We ran DD-r2SCANH on AgBr₄Li₃ [I4̄2m, no. 121] and found that its theoretical minimum vertical band gap is 6.290 eV. When AlIn₂N₃ [Pm, no. 6] is calculated with SevenNet-0 (machine-learned potential), the E_form is -0.38 eV/atom. We ran PET-MAD-S 1.6 (machine-learned potential) on YCu3Ga2 [Cmmm] (remark: without LO-TO splitting) and found that its highest phonon wavenumber at q = 0 (without LO–TO splitting) is 276 cm⁻¹. When AgBr [P4₂/mnm, no. 136] is calculated with GFN1-xTB (tight binding), the volume per atom is 33.0 Å³ per atom. In experiments on AgBr (Fm-3m), the volume is 24.07 Å³/atom (diffraction). When AsMoP [Pmn2₁, no. 31] is calculated with HSE12s, the volume per atom is 17.1 Å³ per atom. When O₆PbSSr [P312, no. 149] is calculated with DFT-PBEsol, the m_e* is 0.43 mₑ. When BaGePRu₂ [I4mm, no. 107] is calculated with SCAN, the theoretical band-gap energy is 0.00 eV. When S₄Sc₃ [I4/mmm, no. 139] (under biaxial strain of +1.6% in the (100) plane) is calculated with hybrid DFT (HSE06), the average DOS within approximately ±0.2 eV of the Fermi level is 0.226 states/eV per atom, the strain-induced change in total energy is 6.770 meV/atom and the half-trace of the in-plane stress tensor (compression negative) is 3.292 GPa. We ran DFT (r2SCAN) on Zr3NbZn2 [P4/mmm] and found that its E_form is -0.18 eV/atom. When LaRb₂S₄Sc [P3̄m1, no. 164] is calculated with DFT-PBEsol, the lowest Γ-point phonon frequency excluding acoustic modes (imaginary reported as negative) is 47.17 cm⁻¹, the average ε_∞ is 5.389, the static refractive index n(0) averaged over directions is 2.321 and the n_e − n_o is -0.317. When Fe₄HfPd [F4̄3m, no. 216] (+6.75% [110]/[001] shear strain) is calculated with DFT-PBEsol, the average DOS within approximately ±0.2 eV of the Fermi level is 1.002 states/eV per atom, the spin polarization around the Fermi energy is -22.52 %, the maximum site-projected spin moment is 2.041 Bohr magnetons, the strain-induced change in total energy is 20.18 meV/atom and the τ_shear is 7.518 GPa. When MnFeB2 [Amm2] (+1.5% biaxial strain in the (001) plane) is calculated with DFT (LDA), the average DOS within approximately ±0.2 eV of the Fermi level is 0.653 states/eV per atom, the Fermi velocity averaged over the Fermi surface is 2.696 10⁵ m/s, the spin polarization around the Fermi energy is -24.00 % and the maximum site-projected spin moment is 1.764 Bohr magnetons. We ran DFT (r2SCAN) on AuKO₂ [Cmcm, no. 63] (under biaxial strain of -0.75% in the (001) plane) and found that its strain-induced change in total energy is 0.472 meV/atom and its half-trace of the in-plane stress tensor (compression negative) is -0.537 GPa. When PbFeO3 [Pm-3m] is calculated with MACE-MPA-0 (machine-learned potential), the lowest Γ-point phonon frequency excluding acoustic modes (imaginary reported as negative) is -86.56 cm⁻¹. When BaCu₂GeS₄ [P3₁21, no. 152] (under 1 GPa pressure) is calculated with AM05, the theoretical minimum vertical band gap is 1.146 eV. Measurements on BaCu2GeS4 (P3121) at ambient pressure find a band gap of 2.49 eV (UV-vis diffuse reflectance). When Rh3CuAl4 [P4/mmm] is calculated with SevenNet-0 (machine-learned potential), the lowest Γ-point phonon frequency excluding acoustic modes (imaginary reported as negative) is 63.82 cm⁻¹. When Mg₅S₂Te₄Zn [P3m1, no. 156] (under biaxial strain of +2.4% in the (0001) plane) is calculated with HSEsol, the theoretical minimum vertical band gap is 2.529 eV, the strain-induced change in total energy is 8.175 meV/atom and the half-trace of the in-plane stress tensor (compression negative) is 1.870 GPa. We ran DFT (LDA) on CsN₃ [R3̄m, no. 166] and found that its elastic stiffness c13 is 21.85 GPa, its elastic stiffness c33 is 40.08 GPa, its elastic stiffness c44 is 0.94 GPa, its Poisson's ratio (Hill) is 0.448, its longitudinal wave velocity of the polycrystalline aggregate is 2.914 km s⁻¹ and its v_t (polycrystal) is 0.893 km s⁻¹. We ran DD-RSH-CAM on InPS4 [I-4] (+1.5% uniaxial strain along [001]) and found that its theoretical minimum vertical band gap is 4.151 eV. In the lab, unstrained InPS4 (I-4) shows a band gap of 3.44 eV. We ran MACE-MPA-0 (machine-learned potential) on BrCs₂IK₂O [I4mm, no. 107] and found that its E_form is -1.53 eV/atom. When BiCs₂PSr₂ [P4mm, no. 99] (under biaxial strain of +1.5% in the (100) plane) is calculated with DFT (r2SCAN) (remark: doubtful), the average ε_∞ is 5.706 and the static refractive index n(0) averaged over directions is 2.389. We ran PET-MAD-S 1.6 (machine-learned potential) on Sn3Ge8Si [P3m1] (+2.25% shear strain between [11-20] and [0001]) and found that its lowest Γ-point phonon frequency excluding acoustic modes (imaginary reported as negative) is 32.42 cm⁻¹. We ran DFT (r2SCAN) on AgCu2AuSn2 [I4mm] (+1.8% shear strain between [110] and [001]) and found that its mean distance to the closest neighbouring atom is 2.694 Å and its distance from silver to the closest atom in its first coordination shell is 2.650 Å. We ran DFT (r2SCAN) on CuPtSn₂Sr [I4̄m2, no. 119] and found that its average DOS within approximately ±0.2 eV of the Fermi level is 0.444 states/eV per atom, its ħω_p (directional average) is 5.440 eV, its bare in-plane plasma frequency ω_p,ab is 5.375 eV, its bare c-axis plasma frequency ω_p,c is 5.566 eV, its direction-averaged ρλ is 13.41 10⁻¹⁶ Ω m² and its ab-plane ρ × λ is 12.87 10⁻¹⁶ Ω m². When AgCu₃Ni [Imm2, no. 44] (under biaxial strain of -1.5% in the (001) plane) is calculated with DFT-PBEsol, the average DOS within approximately ±0.2 eV of the Fermi level is 0.467 states/eV per atom, the strain-induced change in total energy is 3.081 meV/atom and the half-trace of the in-plane stress tensor (compression negative) is -2.606 GPa. We ran hybrid DFT (HSE06) on Li₄Rb₄Se₃Te [I4mm, no. 107] and found that its highest Γ-point phonon frequency of the simulation cell is 358.4 cm⁻¹ and its energy relative to the composition-weighted average of RbLiTe and RbLiSe in their P4/nmm forms is 9.963 meV/atom. We ran DFT-PBEsol on ordered CdS₀.₄Se₀.₆ [R3m, no. 160] (under biaxial strain of +0.5% in the (0001) plane) and found that its theoretical minimum vertical band gap is 0.530 eV. When InLiS₂ [I4/mcm, no. 140] is calculated with TASK (remark: doubtful), the m_e* is 0.54 mₑ. We ran DFT (r2SCAN) on ordered Cs₀.₅Rb₀.₅F [P4/mmm, no. 123] and found that its E_form is -2.81 eV/atom. We ran PET-OMat-S (machine-learned potential) on BaPt3Si2 [P6/mmm] and found that its Hill-averaged shear modulus G_H is 28.57 GPa, its E_Hill is 79.39 GPa, its elastic stiffness c11 is 141.5 GPa, its elastic stiffness c12 is 87.50 GPa, its elastic stiffness c13 is 121.1 GPa and its elastic stiffness c33 is 184.1 GPa. When HfO₃Sr [R3̄, no. 148] is calculated with r2SCAN+D3(BJ)-ATM, the E_form is -3.60 eV/atom. Measurements on HfO3Sr (monoclinic) find a formation enthalpy of -1827 kJ/mol, or -3.787 eV/atom. We ran DFT (r2SCAN) on AlBIn₂P₂Sb₂ [P1, no. 1] and found that its E_form is -0.17 eV/atom.